Computed values

Task: estimate the MS2 result for zinc-blende mercury selenide (space group #216).
Answer: elastic stiffness constant C33 59.5 GPa, elastic stiffness constant C44 20.5 GPa and elastic stiffness constant C66 20.5 GPa
Measurements on HgSe (F-43m) find a C44 of 22 GPa (single crystal, 298 K).

Task: estimate the r²SCANh result for huntite-type gadolinium iron borate.
Answer: elastic stiffness constant C33 221 GPa, elastic stiffness constant C44 51.8 GPa and elastic stiffness constant C66 75.4 GPa

Task: estimate the vdW-DF3-opt2 result for gamma-germanium nitride.
Answer: elastic stiffness constant C33 361 GPa, elastic stiffness constant C44 219 GPa and elastic stiffness constant C66 219 GPa

Q: What does BEEF-vdW give for chalcopyrite silver thiogallate?
A: The elastic stiffness constant C33 is 65.3 GPa, the elastic stiffness constant C44 is 23.3 GPa and the elastic stiffness constant C66 is 28.0 GPa.
As measured, AgGaS2 (I-42d) has a C33 of 75.8 GPa (tetragonal, single crystal, 298 K), a C44 of 24.9 GPa (average of published measurements) and a C66 of 30.8 GPa (chalcopyrite, Brillouin scattering).

Q: What does r²SCAN+D3 give for B1 rubidium fluoride?
A: The elastic stiffness constant C33 is 70.1 GPa, the elastic stiffness constant C44 is 8.9 GPa and the elastic stiffness constant C66 is 8.9 GPa.
Measurements on RbF (Fm-3m) find a C44 of 9.6 GPa (rocksalt, low-temperature limit).

Q: What does BLYP give for rock-salt rubidium bromide?
A: The elastic stiffness constant C33 is 22.9 GPa, the elastic stiffness constant C44 is 4.4 GPa and the elastic stiffness constant C66 is 4.4 GPa.
Experiment gives RbBr (Fm-3m) a C44 of 3.8 GPa (295 K).

Task: estimate the RPBE result for EuIrGe3 (space group I4mm).
Answer: elastic stiffness constant C33 146 GPa, elastic stiffness constant C44 35.1 GPa and elastic stiffness constant C66 38.2 GPa

Q: What does LAK give for rutile TiO2 (space group P42/mnm)?
A: The elastic stiffness constant C33 is 509 GPa, the elastic stiffness constant C44 is 126 GPa and the elastic stiffness constant C66 is 230 GPa.
In the lab, it shows a C33 of 483.95 GPa (rutile, single crystal, 298 K), a C44 of 123.8 GPa (rutile, single crystal) and a C66 of 188.6 GPa (rutile, single crystal).

Q: What does optB86b-vdW give for orthorhombic perovskite sodium magnesium fluoride?
A: The elastic stiffness constant C33 is 118 GPa, the elastic stiffness constant C44 is 39.5 GPa and the elastic stiffness constant C66 is 45.1 GPa.

Task: estimate the DFT-LDA result for NbIr (space group P4/mmm).
Answer: elastic stiffness constant C33 495 GPa, elastic stiffness constant C44 153 GPa and elastic stiffness constant C66 54.9 GPa

Task: estimate the vdW-DF3-opt2 result for dimorphite (tetraarsenic trisulfide).
Answer: elastic stiffness constant C33 17.2 GPa, elastic stiffness constant C44 8.8 GPa and elastic stiffness constant C66 7.9 GPa

Task: estimate the optB88-vdW result for Ti3SiC2 (space group P63/mmc).
Answer: elastic stiffness constant C33 347 GPa, elastic stiffness constant C44 147 GPa and elastic stiffness constant C66 136 GPa

Task: estimate the RPBE result for beta-lead(II) fluoride.
Answer: elastic stiffness constant C33 92.7 GPa, elastic stiffness constant C44 17.2 GPa and elastic stiffness constant C66 17.2 GPa
When it is measured, the C44 is 20.84 GPa (single crystal, single-crystal elastic measurement).

Task: estimate the r²SCAN+U result for CrO2Pd (space group #166).
Answer: elastic stiffness constant C33 546 GPa, elastic stiffness constant C44 47.3 GPa and elastic stiffness constant C66 76.7 GPa

Task: estimate the vdW-DF-cx result for L12 FeNi3 (space group Pm-3m).
Answer: elastic stiffness constant C33 310 GPa, elastic stiffness constant C44 145 GPa and elastic stiffness constant C66 145 GPa
In the lab, FeNi3 (Pm-3m) shows a C44 of 123 GPa (rectangular parallelepiped resonance).

Task: estimate the RPBE result for osmium (space group #194).
Answer: elastic stiffness constant C33 798 GPa, elastic stiffness constant C44 249 GPa and elastic stiffness constant C66 249 GPa
Experimentally, Os (P63/mmc) has a C33 of 819.9 GPa (single crystal, 300 K), a C44 of 259.2 GPa (single crystal, 300 K) and a C66 of 268 GPa (single crystal).

Q: What does vdW-DF3-opt2 give for zinc oxide?
A: The elastic stiffness constant C33 is 212 GPa, the elastic stiffness constant C44 is 36.0 GPa and the elastic stiffness constant C66 is 39.6 GPa.
Experimentally, it has a C33 of 209.5 GPa (300 K), a C44 of 42 GPa (wurtzite) and a C66 of 44 GPa (hexagonal, single crystal).

Q: What does DFT-LDA give for β-brass (CuZn) (space group Pm-3m)?
A: The elastic stiffness constant C33 is 163 GPa, the elastic stiffness constant C44 is 105 GPa and the elastic stiffness constant C66 is 105 GPa.
Experiment gives CuZn (Pm-3m) a C44 of 82.4 GPa (bcc, single crystal, ordered).

Task: estimate the r²SCAN result for dwornikite (NiSO4·H2O).
Answer: elastic stiffness constant C33 101 GPa, elastic stiffness constant C44 36.6 GPa and elastic stiffness constant C66 25.6 GPa

Q: What does optB86b-vdW give for α-aluminum oxide (space group #167)?
A: The elastic stiffness constant C33 is 466 GPa, the elastic stiffness constant C44 is 141 GPa and the elastic stiffness constant C66 is 156 GPa.
In experiments on it, the C33 is 502 GPa (sapphire, single crystal), the C44 is 147.4 GPa (α) and the C66 is 168 GPa (corundum, single crystal, adiabatic).

Q: What does AM05 give for YbP (space group Fm-3m)?
A: The elastic stiffness constant C33 is 189 GPa, the elastic stiffness constant C44 is 25.8 GPa and the elastic stiffness constant C66 is 25.8 GPa.
Experiment gives it a C44 of 62 GPa (NaCl structure, single crystal, Brillouin scattering).

Q: What does HSE give for filled skutterudite Fe4P12Pr?
A: The elastic stiffness constant C33 is 355 GPa, the elastic stiffness constant C44 is 128 GPa and the elastic stiffness constant C66 is 128 GPa.

Task: estimate the revTPSS result for barium zinc fluoride (space group #36).
Answer: elastic stiffness constant C33 74.9 GPa, elastic stiffness constant C44 17.8 GPa and elastic stiffness constant C66 27.2 GPa

Task: estimate the vdW-DF3-opt2 result for cubic ETO.
Answer: elastic stiffness constant C33 356 GPa, elastic stiffness constant C44 96.0 GPa and elastic stiffness constant C66 96.0 GPa
As measured, EuTiO3 (Pm-3m) has a C44 of 116.3 GPa (cubic perovskite, single crystal, 288 K, resonant ultrasound spectroscopy).